1. C₈H₄N₂Se₂ (P2₁/c), in the unit cell of C₈H₄N₂S₂: HSE06+D3 computed minimum vertical band gap 3.667 eV, reciprocal of the direction-averaged inverse hole effective mass 2.672 m_0
2. Fe2CoB2 (P4/mbm): LDA (remark: doubtful: it relaxed to a cell whose proportions differ from the given one's by over 8%) formation energy per atom -0.38 eV/atom
3. chalcopyrite MgSiAs₂, +2.25% shear deformation between [100] and [001]: PBEsol 50th-percentile optical transition energy 3.854 eV, ΔE vs. the undeformed cell 1.517 meV per atom, shear stress 0.923 GPa
4. CoPtPd₂ (Pmm2): HSEsol electronic DOS in a window of about ±0.2 eV centered on the Fermi energy 0.470 states/eV per atom, spin polarisation near the Fermi level -25.36 %, highest spin moment of any atom 2.488 Bohr magnetons
5. NaF2H (R-3m): PBEsol V/N 11.9 Å³ per atom; vs expt.: volume 11.98 Å³/atom (diffraction)
6. Mn₃Cu₂Ag₃ (Immm), in the unit cell of Mn₃Cu₂Zn₃: PBEsol+DMFT highest long-lived on-site d-electron moment in the paramagnetic (PM) phase 3.711 Bohr magnetons, instantaneous d-shell moment (maximum over sites) 3.814 Bohr magnetons
7. Sc₂GaAlN₄ (I4̄), -1.5% strain applied along the [110] axis: HSE06 computed VBM–CBM gap 3.97 eV
8. Sc₅Fe₄Ga (P4/mmm): PET-OMat-S (machine-learned potential) minimum optical phonon frequency ω_min at the Γ point (imaginary modes negative) 48.73 cm⁻¹
9. Ac₂HfN₂Se₂ (I4/mmm), in the unit cell of Ac₂HfN₂S₂: HSE06 computed VBM–CBM gap 1.91 eV
10. HfCdGa₂ (P4/mmm), in the unit cell of HfZnGa₂: PBEsol computed VBM–CBM gap 0.00 eV
11. CsCN (Pmmn): vdW-DF3-opt1 computed minimum vertical band gap 5.043 eV
12. GaB₃N₂P₂ (Pm): PBEsol V/N 11.8 Å³ per atom
13. HfOs4Zn2Ge (P4/mmm): MACE-MPA-0 (machine-learned potential) B_0 246 GPa
14. Ta₅Ag (C2/m): EAM (force field) (remark: doubtful: it relaxed to a cell whose proportions differ from the given one's by over 8%) shear modulus (VRH average) 61.55 GPa, VRH Young's modulus 164.2 GPa, VRH Poisson's ratio 0.334, longitudinal wave speed c_L in a polycrystal 3.997 km/s, shear sound speed (polycrystalline) 1.997 km/s, Debye temperature from elastic constants 253.8 K
15. Sr₂PbO₄ (P2₁/c), in the unit cell of Sr₂GeO₄: HSE06 computed minimum vertical band gap 3.485 eV; vs expt.: unstrained Sr2PbO4 (orthorhombic Pbam): band gap 1.75 eV (powder, 300 K, UV-Vis diffuse reflectance)
16. LiTaS3 (Pnma): r²SCANh computed VBM–CBM gap 0.98 eV
17. TiNi₃ (P6₃/mmc): PBEsol formation energy per atom -0.50 eV/atom; vs expt.: TiNi3 (DO24, P63/mmc): formation enthalpy -140 kJ/mol
18. FeCo₂NiPd (P1̄), P1̄ ordering, 60% unlike pairs: r2SCAN electronic DOS in a window of about ±0.4 eV centered on the Fermi energy 0.847 states/eV per atom, spin polarisation near the Fermi level -69.84 %, highest spin moment of any atom 2.946 Bohr magnetons
19. ReCo₃ (P6₃/mmc): PBEsol V/N 10.9 Å³ per atom
20. U₂Ir₂In (P4/mbm): PBEsol computed VBM–CBM gap 0.00 eV
21. Fe₅Pt₃ (I4̄m2): MACE-MPA-0 (machine-learned potential) B_0 185 GPa
22. Sc₂Rh₄PbAl (P4/mmm): HSEsol V/N 15.4 Å³ per atom
23. 4H(a)-TaSe₂, +4.5% isotropic strain within the (0001) plane: r²SCAN+rVV10 electronic DOS in a window of about ±0.4 eV centered on the Fermi energy 0.702 states/eV per atom
24. PbMnZnF6 (P312), on the lattice of BaMnZnF6: HSE06 magnetization M 0.56 μ_B/atom
25. karrooite (MgTi₂O₅), -0.8% isotropic strain within the (010) plane: rigid-ion Morse (force field) V/N 11.5 Å³ per atom; vs expt.: unstrained MgTi2O5 (Cmcm): volume 11.37 Å³/atom (diffraction)
26. TiFePd₂ (I4/mmm): RPA@PBEsol (remark: doubtful: it includes the strain energy of another functional's geometry) formation energy per atom -0.47 eV/atom
27. CsPbI3 (Cmcm): PBEsol shear modulus (VRH average) 6.41 GPa, VRH Young's modulus 16.84 GPa, ΔE relative to Pnma 13.07 meV per atom, VRH Poisson's ratio 0.313, longitudinal wave speed c_L in a polycrystal 2.090 km/s
28. Zr₃TiAs₄ (P3m1): SevenNet-l3i5 (machine-learned potential) V/N 20.0 Å³ per atom
29. ZnMnSi (P4/nmm): PBEsol (remark: not the ground state) electronic DOS in a window of about ±0.2 eV centered on the Fermi energy 0.472 states/eV per atom, spin polarisation near the Fermi level -0.85 %, shear modulus (VRH average) 54.68 GPa, VRH Young's modulus 145.2 GPa, C11 207.5 GPa, C12 114.5 GPa
30. SmSb₂O₄Cl (P4/mmm): HSE06 V/N 15.9 Å³ per atom
31. CdSbO₂F (P2₁/m), +2% strain applied along the [010] axis: r²SCAN+D3(BJ) electron band mass 1.41 m_0
32. RbLiCrO₄ (P31c): PET-MAD-S 1.6 (machine-learned potential) V/N 16.3 Å³ per atom; vs expt.: RbLiCrO4 (P63): volume 16.92 Å³/atom (diffraction)